VNbP2 (Pmc21) was studied in DFT (PBEsol) (remark: doubtful), where its resistivity at 300 K equals 65.4 μΩ cm.

Within PBEsol+DMFT, Zr3MoRu2 (P4/mmm) is found to have a largest lasting moment of a d shell in the paramagnet of 0.231 μB, a largest instantaneous moment of a d shell of 1.776 μB and a mass enhancement of the quasiparticles of 1.120.

MgLa2YN (P4/mmm) was studied in SevenNet-l3i5 (machine-learned potential), where its shear modulus (Hill average) equals 19.18 GPa, its Young's modulus (Hill average) equals 51.08 GPa, its elastic constant C11 equals 114.2 GPa, its elastic constant C12 equals 38.61 GPa, its elastic constant C13 equals 40.76 GPa and its elastic constant C33 equals 44.40 GPa.

Ti2PdAl3 (R-3m) was studied in r²SCAN-L, where its volume equals 15.8 Å³ per atom.

Within DFT-LDA, Zr2PdAl3 (R-3m) (remark: doubtful: it includes the strain energy of another functional's geometry) is found to have an energy of formation of -0.70 eV per atom.

Within r2SCAN meta-GGA, Cs2SrZn2SeS3 (Cm) (remark: doubtful) is found to have a hole mass (harmonic mean over directions) of 0.871 m_e.

SiGeO4 (P1) was studied in r2SCAN meta-GGA, where its volume equals 13.0 Å³ per atom.

Rb2PdF2I2 (Pmm2) was studied in r2SCAN meta-GGA, where its lowest optical phonon at the zone centre (negative if imaginary) equals 26.67 cm⁻¹.

Within DFT-LDA, ScAlO3 (R-3) (remark: doubtful) is found to have a hole mass (harmonic mean over directions) of 1.969 m_e.

WGaAl2 (I4/mmm) was studied in WC, where its density of states within about 0.2 eV of the Fermi level equals 0.667 states/eV per atom and its mean Fermi velocity equals 3.695 10⁵ m/s.

wolframite-type nickel tungstate (biaxial ε∥ = -2%, (001) plane) was studied in PBEsol+U (remark: not the ground state), where its calculated band gap equals 2.28 eV. Experimentally, NiWO4 (P2/c) has an optical gap of 3.0 eV (from a Tauc plot that assumes an indirect gap, at room temperature, by optical absorption, on a platelet of compacted powder).

Nb4N5 (I4/m) was studied in HSE06 hybrid DFT, where its density of states within about 0.2 eV of the Fermi level equals 0.153 states/eV per atom.